Calculated properties

MgPt2In in Fm-3m | PBEsol | enthalpy of formation: -0.6 eV/atom
Ni2AgGa2 in #164 | r2SCAN | enthalpy of formation: -0.1 eV/atom
Ag2Al2Se3Te in #5 | r²SCAN+D3(BJ)-ATM (remark: doubtful: it includes the strain energy of another functional's geometry) | enthalpy of formation: -0.6 eV/atom
AgCuAl2O4 in P-6m2 | PBEsol | enthalpy of formation: -2.1 eV/atom
Ti2InAl3 in #65 | HSE06 (remark: doubtful: it includes the strain energy of another functional's geometry) | enthalpy of formation: -0.4 eV/atom
SrS2 in #140 | r2SCAN | enthalpy of formation: -1.6 eV/atom
ZrSiC2 in #31 | PBEsol | enthalpy of formation: -0.2 eV/atom
NaAgNb6O16 in #5 | r²SCAN+D3(BJ)-ATM (remark: doubtful: it includes the strain energy of another functional's geometry) | enthalpy of formation: -2.7 eV/atom
GaBP2 in #115 | HSE06 | enthalpy of formation: -0.3 eV/atom
SrCaPb2TeSeS2 in Pm | PBEsol | enthalpy of formation: -1.2 eV/atom
SnGe2O6 in #162 | WC | enthalpy of formation: -1.7 eV/atom
chalcopyrite CuBSe2 in #122 | WC | enthalpy of formation: -0.1 eV/atom
Ca3Cd2Sb4 in #12 | LDA (remark: doubtful: it includes the strain energy of another functional's geometry) | enthalpy of formation: -0.7 eV/atom
Ti6InGe in #187 | SCAN+rVV10 | enthalpy of formation: -0.3 eV/atom
IrNiCuAl in #216 | WC | enthalpy of formation: -0.4 eV/atom
Ag2CdSiTe4 in #121 | SevenNet-l3i5 (machine-learned potential) | enthalpy of formation: -0.2 eV/atom
NiPd5GeSi2 in #38 | HSE06 | enthalpy of formation: -0.8 eV/atom
MoTaW4 in #65 | r2SCAN | enthalpy of formation: -0.1 eV/atom
NaMgTlF4 in #107 | mBEEF | enthalpy of formation: -3.0 eV/atom
ZrMo5C6 in #123 | HSE06 (remark: doubtful: it includes the strain energy of another functional's geometry) | enthalpy of formation: 0.0 eV/atom
LiRuAs in #189 | MACE-MPA-0 (machine-learned potential) | enthalpy of formation: -0.4 eV/atom
AuCu in Pm-3m | r2SCAN | enthalpy of formation: 0.0 eV/atom [expt.: AuCu (P4/mmm): formation enthalpy = -0.093 eV/atom (320 K)]
Hf2V3Pt in #166 | PBEsol | enthalpy of formation: -0.5 eV/atom
PbHg2SeTe2 in #156 | rVV10 | enthalpy of formation: -0.2 eV/atom